DFT (PBEsol) predicts that In₂Al₂As₃Sb (space group Amm2, No. 38) has a computed band gap of 0.19 eV.
DFT (PBE) predicts that the MgRuN₂ (112̄0) surface (space group R3m, No. 160) (9.8 Å slab) has an electron affinity (EA) of 3.70 eV.
DFT (LDA) gives B₄SbAs₃ (space group P4̄3m, No. 215) an average volume per atom of 14.3 Å³/atom.
revPBE predicts that In₃P₂As (space group Imm2, No. 44) has a mh* (harmonic average over directions) of 0.103 m₀.
DFT (PBE) predicts that a neutral O interstitial in Ga2AlAs3 (space group Cm) (under -1.6% of biaxial strain in the (10-10) plane ({211} on the underlying cubic axes), 24-atom cell) has a max. displacement of host atoms of 0.430 angstrom.
DFT (PBE) gives the ordered PbS₀.₅Se₀.₅ (110) surface (space group P4/mmm, No. 123) (12.0 Å slab) an E_vac − E_VBM of 4.33 eV.
DFT (r2SCAN) predicts that the In₃GaAlSb₅ (112̄0) surface (space group R3m, No. 160) (9.0 Å slab) has an electron affinity (EA) of 3.85 eV.
DFT (r2SCAN) predicts that an isolated sheet of Sn₂GeTe₅Se has a density of states N(E) averaged over approximately EF ± 0.4 eV of 0.455 states/eV per atom.
DFT (PBEsol) gives the (010) surface of GaAlB2N4 (space group Cm) (5.7 Å film) a surface energy of 1.33 J m-2.
DFT (PBE) predicts that the (110) surface of MgZnO2 (space group P4/mmm) (6.4 Å film) has a computed direct band gap of 2.668 eV. Experimentally, MgZnO2 (alloy, P63mc) has a band gap of 4.5 eV (film).
DFT (PBE) gives AlAs (space group C2/m) an ω_max(Γ) of the simulation cell of 389.4 cm⁻¹.
PET-OMat-S (machine-learned potential) predicts that Ca3Ag (space group Pm-3m) has an average volume per atom of 32.7 Å³/atom.